Calculated properties

Q: What does PBEsol (partly with r2SCAN force constants) + T-matrix and Boltzmann transport give for Mo on Si's site in diamond cubic Si [Fd-3m] (neutral, 2 unpaired electrons, 1e20 defects/cm³) (remark: the same calculation in r2SCAN missed its lab check; leaves out scattering by the defect's spin or reorientation; from a small supercell, whose images affect the defect strongly)?
A: The average phonon-defect scattering rate at 1 THz is 0.55 ns⁻¹, the average phonon-defect scattering rate at 1.5 THz is 5.6 ns⁻¹, the average phonon-defect scattering rate at 2 THz is 330 ns⁻¹, the average phonon-defect scattering rate at 3 THz is 130 ns⁻¹, the average phonon-defect scattering rate at 4 THz is 140 ns⁻¹ and the average phonon-defect scattering rate at 6 THz is 110 ns⁻¹.

Q: What does r2SCAN give for an In atom (bonded to 4 O; to 5 O without the defect; 3.34 Å from the defect) at an O vacancy (charge 0; the missing O was bonded to 3 In; nearest metals In at 1.3 Å, In at 2.2 Å, In at 3.0 Å, Zn at 3.3 Å and In at 3.3 Å) in amorphous In-Ga-Zn oxide (In:Ga:Zn = 5:1:6) (remark: not checked against measurements; a learned potential made the glass; includes a lasting rearrangement of the glass; with the core hole its sign may differ)?
A: The initial-state contribution to the In 1s binding energy shift from the average over In atoms in the defect-free film is 0.17 eV and the initial-state chemical shift of the In 1s XPS binding energy from the same atom's defect-free value is 0.26 eV.

Q: What does optB88-vdW on rev-vdW-DF2 geometries give for an ordered monolayer of the carboxylic acid C3H6O2 (R-COOH → RCOO* + H*, R = ethyl, H* on a surface anion) on bare monoclinic ZrO2(-111) substrate (Γ = 2.25 molecules nm⁻², 1/cell) (remark: this kind of calculation missed its lab check; such changes were mostly too negative)?
A: The ΔΦ (vacuum level shift, no band bending) is -1.47 eV.

Task: estimate the ωB97M-V/C-PCM//B3LYP-D4 with no outer waters and a literature proton hydration energy result for the reaction [Ru(NH3)3(H2O)3]²⁺ ⇌ [Ru(NH3)3(OH)(H2O)2]⁺ + H⁺ in aqueous solution (remark: the same calculation in ωB97M-V/SMD missed its lab check).
Answer: −log₁₀ Ka (T = 25 °C) 13.0

Q: What does LAK on r2SCAN geometries give for beta-Ga2O3 (C2/m) containing 1.6×10²¹ cerium atoms per cubic centimeter in place of 4.17% of its gallium atoms (periodic neutral impurity centers of C1h symmetry, 6 O in the first coordination shell, pristine r2SCAN lattice vectors, non-SOC calculation) (remark: not checked against measurements; dopant states pin the Fermi level, so the carrier count is an estimate)?
A: The total magnetic moment per dopant is 0.83 μ_B, the magnetic moment of the cerium atom is 0.86 μ_B and the magnetic moment on the neighbours of Ce is -0.04 μ_B.

Q: What does r2SCAN+rVV10 give for the reaction Cu(acac)2 → Cu(acac)* + acac* (dissociative adsorption) on bare Ir(111) (1.02 nm² cell) (remark: not checked against measurements)?
A: The product energy referenced to the separated reactants is -2.79 eV.

Task: estimate the scalar-relativistic r2SCAN result for an isolated pair of neutral P and Hg atoms (lowest electronic state found).
Answer: E(HOMO) at a distance of 2 Å -4.82 eV, E(HOMO) at a distance of 2.2 Å -4.77 eV, E(HOMO) at a distance of 2.4 Å -5.02 eV and E(HOMO) at a distance of 2.6 Å -5.26 eV

Q: What does r2SCAN+rVV10 give for a loss peak (mostly the O-H stretch of hydrogen-bonded OH bonded to Si; the lower in wavenumber of 2 such) in the infrared difference spectrum (after less before, reacting groups only, field normal to the surface, 20 cm-1 line width) of the step Hf-O-H* + ZrCl4 → Hf-O-ZrCl3* + HCl (earlier: HfCl4 binds at O-H and loses Cl as HCl, then H2O replaces the grafted group's Cl with OH, releasing HCl (three times)) on OH-terminated α-cristobalite SiO2(101) with 4.9 single Si-OH groups per nm² (1.6 nm² surface cell) (remark: such values missed their lab check in r2SCAN+rVV10; the product may have lower forms)?
A: The ν̃_harm is 3331 cm^-1.

Q: What does r2SCAN+rVV10 give for the reaction Ge2H6(g) → GeH3* + GeH3* (dissociative adsorption; GeH3 goes to the Ge atom and GeH3 to the Si atom) at the two atoms of one dimer (bare Ge and bare Si) on otherwise H-terminated Ge(001)-(2×1) (2.56 nm² supercell) (remark: this method missed its lab check on barriers)?
A: The activation energy from the adsorbed state is 0.80 eV, the ΔE‡ measured from the infinitely separated reactants is 0.20 eV and the overall barrier height, largest energy difference between any state and a later, higher one is 0.80 eV.

Task: estimate the CCSD(T)//PBE0-D3(BJ) result for the gas-phase reaction TeMePh → TeMe + Ph (remark: not checked against measurements; spin-orbit coupling is treated only roughly).
Answer: bond dissociation enthalpy (BDE) at 298 K 266.9 kJ mol⁻¹

Task: estimate the PBE0-D3(BJ) result for the gas-phase reaction AuMe(N2) → AuMe + N2 (remark: this method missed its lab check).
Answer: bond dissociation enthalpy (BDE) at 298 K 62.3 kJ mol⁻¹ and entropy change of the reaction at 298 K and 1 bar 134 J/(mol K)

Q: What does rev-vdW-DF2 give for tetragonal WOF4 [I4, #79] (remark: has imaginary modes)?
A: The volume is 14 Å³ per atom.
Experiment gives WOF4 (C2/m) a volume of 14.86 Å³/atom (diffraction).

Q: What does r2SCAN-D4//ωB97X-D3(BJ) give for the gas-phase ion-pair formation e⁻ + SiCpMe3 → SiMe3⁺ + Cp⁻ + e⁻ (remark: not checked against measurements)?
A: The 0 K thermochemical limit for the reaction is 7.57 eV.

Task: estimate the r2SCAN-D4//ωB97X-D3(BJ) result for the gas-phase dissociative electron attachment e⁻ + Ru(C6H6)(cod) → Ru(C6H6)⁻ + cod (cod: 1,5-cyclooctadiene) (remark: not checked against measurements).
Answer: 0 K thermochemical limit for the reaction 3.19 eV

Task: estimate the harmonic transition-state theory on RPBE//rev-vdW-DF2 result for the TiSi2(111) surface reaction SiH2Cl2* → SiHCl2* + H* (C54 structure, Si-terminated slab, 8.8 at./nm² of preadsorbed Br) (supercell area of 1.36 nm²) (remark: the surface itself rearranges; the layer rearranges into a higher form than its reference, and a lower one may exist; an adsorbed state may be short-lived; the layer has a lower arrangement that the search missed; counts from the reactant's rearranged layer; the top may be too high, as its layer is in a higher form than the reactant's; the search may have missed a lower arrangement of the layer; may include a further rebuilding of the surface; the layer is metastable).
Answer: 300 °C reverse rate constant per site at unit coverages, log10(k/s⁻¹) -2.5

Task: estimate the rev-vdW-DF2//r2SCAN+rVV10 result for the reaction SiH4(g) → SiH3* + H* (dissociative adsorption; SiH3 goes to the Ge atom and H to the Si atom) at the two atoms of one dimer (bare Si and bare Ge) on clean Si0.75Ge0.25(001)-(2×1) strained to Si (−1.0%) (2.36 nm² supercell) (remark: r2SCAN+rVV10 missed its lab check on barriers; one random arrangement of the alloy).
Answer: activation energy from the adsorbed state 0.48 eV, ΔE‡ measured from the infinitely separated reactants 0.10 eV, reverse activation barrier Ea(rev) 1.71 eV and overall barrier height, largest energy difference between any state and a later, higher one 0.48 eV